Calculated properties

With rSCAN, we obtain for the (010) surface of orthorhombic SnSi₃ in Fmm2, no. 42 (14.5 Å film, hydrogen-capped) a theoretical energy gap of 0.69 eV. Calculations on a sheet of Ga2SeS in P3m1 (1 layer) with PBE+D3(BJ) yield a mean nearest-neighbor separation of 2.411 Å, a thickness t measured between outermost atomic centres of 4.726 Å and a unit-cell edge length a of 3.680 Å. Calculations on Be substituting for Li in Li2CdMn3O8 in R-3m (1 in 4) with r²SCAN (remark: doubtful: the moment doesn't fit the electron count, so bands are partly filled on this k-mesh) yield a theoretical largest gap near EF of 1.528 eV and a theoretical electronic gap between occupied and empty levels of 0.000 eV. Calculations on the (001) surface of cubic LuN (lutetium nitride) in Fm3̄m, no. 225 (9.5 Å film) with GGA-PBE yield a mean nearest-neighbor separation of 2.281 Å, a vertical distance between the film's topmost and bottommost nuclei of 6.971 Å and a shortest interatomic distance of 2.280 Å. With PET-OMat-S (machine-learned potential), we obtain for the (010) surface of orthorhombic ScAlN₂ in Pna2₁, no. 33 (10.3 Å film) a γ_surf of 1.67 J/m^2. Calculations on the (010) surface of YF3 in Pnma (6.9 Å film) with SCAN (remark: doubtful: it includes the strain energy of another functional's geometry) yield a γ_surf of 0.58 J/m^2. With GGA-PBEsol, we obtain for P substituting for Ge (site 1 of 3) in Pb2Si3Ge5 in I-4m2 (4% P) a unit-cell edge length a of 4.095 Å, a c-axis lattice parameter of 29.61 Å, an average distance from the dopant site to its 4 nearest neighbors of 2.520 Å and a per-atom volume change ΔV/V0 of -0.269 %. Calculations on the (0001) surface of hexagonal-diamond Ge in P63/mmc (16.8 Å film, hydrogen-capped) with rSCAN (remark: doubtful: it includes the strain energy of another functional's geometry) yield an excess energy per unit surface area vs. the bulk and free H₂ molecules of 0.259 J/m^2. Calculations on B2TaNbO8 in I-4m2 with r²SCAN (remark: doubtful) yield an average electron effective mass of 4.83 m_0. With r²SCAN, we obtain for a neutral Nd vacancy in NdS in Fm-3m (32-atom cell) an electronic DOS in a window of about ±0.4 eV centered on the Fermi energy of 1.063 states/eV per atom, a spin polarisation in the vicinity of the Fermi level of 75.76 %, a M_tot per cell of 52.29 μ_B and a maximum local spin moment of 3.332 μ_B. As measured, LiF (Fm-3m) has a volume of 8.17 Å³/atom (diffraction). Calculations on cubic LiF (lithium fluoride) in Fm3̄m, no. 225 with GGA-PBE yield an average volume per atom of 8.6 Å^3/atom. Calculations on the (100) surface of NaZnSb in P4/nmm (4.4 Å film) with GGA-PBEsol yield a VBM depth below vacuum of 3.34 eV. With SevenNet-l3i5 (machine-learned potential), we obtain for the (010) surface of monoclinic InAlO₃ in Cc, no. 9 (6.1 Å film) a γ_surf of 1.16 J/m^2. With PW91, we obtain for the (110) surface of zinc-blende tantalum carbide (6.7 Å film) a VBM depth below vacuum of 4.22 eV. With GGA-PBE, we obtain for triclinic AlIn₅PNAs₃Sb in P1, no. 1 a mixing enthalpy with respect to P1 AlIn₅P₂As₃Sb and P1 AlIn₅N₂As₃Sb of 8.424 meV atom⁻¹. With GGA-PBEsol, we obtain for the (100) surface of orthorhombic WMo₃C₄ in Imm2, no. 44 (5.8 Å film) a γ_surf of 3.85 J/m^2. Calculations on the (112̄0) surface of θ-tantalum nitride (8.8 Å film) with GGA-PBEsol yield an electronic DOS in a window of about ±0.2 eV centered on the Fermi energy of 0.506 states/eV per atom. With GFN1-xTB (tight binding), we obtain for neutral antisite C on the Si sublattice (CSi) (site 5 of 6) in monoclinic MoSi₃C₄ in Cm, no. 8 (32-atom cell) an electronic DOS in a window of about ±0.4 eV centered on the Fermi energy of 0.300 states/eV per atom. Calculations on the (110) surface of BeZnO2 in I-42d (7.6 Å film) with GGA-PBE yield a mean nearest-neighbor separation of 1.688 Å, a vertical distance between the film's topmost and bottommost nuclei of 6.411 Å and a shortest interatomic distance of 1.534 Å. With r²SCAN, we obtain for rhombohedral AlGaN₂ in R3̄m, no. 166 a theoretical largest gap near EF of 3.065 eV and a theoretical electronic gap between occupied and empty levels of 3.065 eV. Calculations on the (010) surface of monoclinic Bi₂Sb₂Se₃Te₃ in Cm, no. 8 (6.3 Å film) with DFT-LDA yield a theoretical Eg (direct) of 0.600 eV. Calculations on In5AlPAs5 in P1 with PBEsol+D3 yield a theoretical largest gap near EF of 0.228 eV and a theoretical electronic gap between occupied and empty levels of 0.228 eV. Calculations on the (110) surface of AgPS3 in C2/m (11.3 Å film) with GGA-PBE yield a γ_surf of 0.05 J/m^2. With WC, we obtain for substitutional Au on the Cu site (AuCu) in fluorite-type Al₂Cu (1 in 8) an electronic DOS in a window of about ±0.4 eV centered on the Fermi energy of 0.278 states/eV per atom. With GGA-PBEsol, we obtain for Al5InP6 in Cm a ΔHf of -0.52 eV per atom. Calculations on cubic BAl₃N₄ in P4̄3m, no. 215 with PBE+D3(BJ) yield a theoretical energy gap of 3.37 eV. With PBE+D3(BJ), we obtain for a freestanding sheet of monoclinic WMoS₃Se in Cm, no. 8 (2 layers) (remark: doubtful) an EA of 4.65 eV. Calculations on Zn substituting for Si in Cr3Si in Pm-3n (25% Zn) with SCAN yield an electronic DOS in a window of about ±0.4 eV centered on the Fermi energy of 0.644 states/eV per atom. With GGA-PBE, we obtain for substitutional Au on the Ni site (AuNi) (site 1 of 4) in monoclinic Co₂Ni₂SiGe in Pm, no. 6 (12.5% Au) a unit-cell edge length a of 5.124 Å, a b-axis lattice constant of 3.776 Å, a c-axis lattice parameter of 7.255 Å, an average distance from the dopant site to its 13 nearest neighbors of 2.685 Å and a per-atom volume change ΔV/V0 of 3.350 %. With rev-vdW-DF2, we obtain for a neutral vacancy on the As sublattice (VAs) (next to 4 Ga) in monoclinic InGa₂Al₂As₅ in Cm, no. 8 (30-atom cell, from the pure elements) (remark: doubtful: it includes the strain energy of another functional's geometry) a defect formation energy of 2.73 eV. With GGA-PBEsol, we obtain for laurionite-type HPbOBr a theoretical Eg (direct) of 3.082 eV. With PET-MAD-S 1.6 (machine-learned potential), we obtain for substitutional Al on the Nb site (AlNb) in hexagonal NbWTe₄ in P6̄m2, no. 187 (1 in 4) (remark: doubtful: it includes the strain energy of another functional's geometry) a ΔE_sub of 1.72 eV.